ScPd₂Ga (space group P4/mmm); DFT (PBEsol); volume 15.8 Å³/atom [observed: ScPd2Ga (Fm-3m): volume 15.97 Å³/atom (diffraction)]
HfSn₂S₄Se₂ (space group Cm); rVV10 (remark: doubtful: the gap is so narrow that the bands may be inverted); electron effective mass 0.80 m_e
Ba₂LaTaS₆ (space group R3̄); MACE-MPA-0+D3(BJ) (machine-learned potential) (remark: doubtful: the cell is unstable against strain in DFT); elastic constant C11 94.44 GPa; elastic constant C12 57.80 GPa; elastic constant C13 38.40 GPa; elastic constant C33 74.57 GPa; elastic constant C44 -10.10 GPa
B19 WIr, biaxially strained by +1.5% in the (100) plane; r2SCAN meta-GGA; density of states within about 0.2 eV of the Fermi level 0.627 states/eV per atom; mean Fermi velocity 5.656 10⁵ m/s; energy relative to the unstrained cell 13.89 meV/atom; mean in-plane stress, positive in tension 9.592 GPa
YRuAl (space group P6̄m2); vdW-DF2; density of states within about 0.2 eV of the Fermi level 0.724 states/eV per atom; mean Fermi velocity 4.300 10⁵ m/s
γ-Ni₂SiO₄, biaxially strained by +3% in the (111) plane; TPSS; largest spin moment on one atom 1.613 μB [observed: unstrained Ni2SiO4 (Pnma): ordered moment 2.03 μB (for Ni, 2 K, neutron powder diffraction)]
NbPd2 (space group Immm); DFT (PBEsol); formation energy -0.46 eV/atom
ZrRuSi (space group Pnma); DFT (PBEsol); calculated band gap 0.00 eV [observed: ZrRuSi (Fe2P type, P-62m): band gap 0 eV (a metal, no gap)]